Simulation summary

compound	space group	method	mean atomic volume [Å3/atom]	observed
Ca₁₂Bi₄N₃S	Im3̄m	r2SCAN+rVV10	24.6	-
K₂Tl₂PbCl₆	C2/m	r2SCAN+rVV10	33.0	-
Cs₂NiH₄	I4/mmm	r2SCAN	23.0	-
Ni₃OF₅	P1	r2SCAN+U	11.0	-
CaY4Cu5	P4/mmm	r2SCAN	21.1	-
Co₄NiPt₅	P4/mmm	r2SCAN	13.3	-
LiGd4CuO8	Cmmm	r2SCAN	12.7	-
Fr₃LiPb₄	Cmcm	r2SCAN	44.8	-
Sr₂Pb₂HoCu₃O₈	P4/mmm	r2SCAN	14.2	-
CsNpSnSe₃	P2₁/m	r2SCAN+rVV10	35.6	-
MnCu₄	I4/m	r2SCAN	12.0	-
Rb₃LuSi₂O₇	P6₃/mmc	r2SCAN	15.7	-
MgZn₃Ga	P2₁/m	r2SCAN	16.7	-
CaZnSn	P6₃mc	r2SCAN	23.6	volume 23.86 Å³/atom (diffraction)
BaLaBi2Se6	P21/c	r2SCAN+rVV10	28.6	-
AcNiZn₂	Cmcm	r2SCAN	20.0	-
K₆MnF₁₂	R3̄	r2SCAN+U	18.4	-
PrSn3	Pm-3m	r2SCAN	27.3	volume 26.37 Å³/atom (diffraction)
Ta₃SeBr₇	P3m1	r2SCAN+rVV10	25.7	-
K₃Tb₂YO₆	C2/m	r2SCAN	16.2	-
Cu₃Ni₄NbO₁₂	Im3̄	r2SCAN+U	9.1	-
ZrCo5Ga7	Imm2	r2SCAN	13.6	-
CuMoTeO₆	P4̄2₁m	r2SCAN+U+rVV10	12.8	-
PrRhO3	Pnma	r2SCAN	12.4	volume 12.13 Å³/atom (294 K, diffraction)